First-principles data

Formula  Symmetry  System  experiment  Functional  Result
K6Zn4O6(O2)  P-1  (110) surface, slab: large  -  the study of adsorption in HSE06 (starting from r²SCAN's structures)  H adsorption energy (HSE06) -1.67 eV
low clinoenstatite MgSiO$_3$  -  -  MgSiO3 (perovskite): shear modulus = 177 GPa (single crystal, aggregate average, Brillouin spectroscopy); MgSiO3 (phase not stated): Young's modulus = 90 GPa (ceramic)  DFT (r2SCAN)  shear modulus 79 GPa; Young modulus 192 GPa
rhombohedral Ca3SiO5  R3m  -  volume = 13.10 Å³/atom (diffraction)  r²SCAN+rVV10  mean atomic volume 13.5 A^3/atom
monoclinic WTa$_5$ (100)  C2/m  -  -  r²SCAN+rVV10  surface formation energy 3.05 J m-2
monoclinic HfAgRbTe$_3$  P2$_1$/m  -  -  hybrid DFT (HSE06)  calculated smallest valence-to-conduction band separation at the same k-point 0.85 eV; calculated band-gap energy (incl. SOC) 0.66 eV
HgTl2  I4/mmm  -  -  r²SCAN+rVV10  magnetization M 0.00 Bohr magnetons per atom
Pt7Ga  Fm-3m  pair: Ga Pt  -  a learned potential, in random cells that it relaxed and DFT didn't  E$_{ord}$ (MLIP energies, cells relaxed with the MLIP and not DFT) 28 meV/atom
rhombohedral Al$_4$Hf$_3$C$_6$  R$\bar{3}$m  -  -  DFT (r2SCAN)  magnetization M 0.00 Bohr magnetons per atom
hexagonal BaSi$_2$ (11$\bar{2}$2)  P6/mmm  -  -  DFT (r2SCAN)  work function Φ 3.04 eV
Zr3Ti2Al3  P63/mcm  -  -  DFT (r2SCAN)  magnetization M 0.00 Bohr magnetons per atom
NbTe3  Cmcm  -  -  vdW-DF-cx  mean atomic volume 25.7 A^3/atom
rhombohedral Ti$_3$MgLa$_2$Ba$_2$O$_{12}$  R$\bar{3}$m  -  -  hybrid DFT (HSE06)  calculated smallest valence-to-conduction band separation at the same k-point 3.93 eV
orthorhombic ScB$_3$O$_6$  Ibam  -  -  hybrid DFT (HSE06)  calculated smallest valence-to-conduction band separation at the same k-point 5.86 eV
MgZn7Si8Sb4As12  P1  -  -  r²SCANh  mean atomic volume 23.0 A^3/atom
monoclinic Rh$_2$PdTe$_6$  C2/m  -  -  DFT (r2SCAN)  formation energy per atom -0.41 eV per atom
beta-VAg$_3$O$_4$  -  -  VAg3O4 (C2/c): volume = 14.55 Å³/atom (153 K, diffraction)  DFT (r2SCAN)  mean atomic volume 15.2 A^3/atom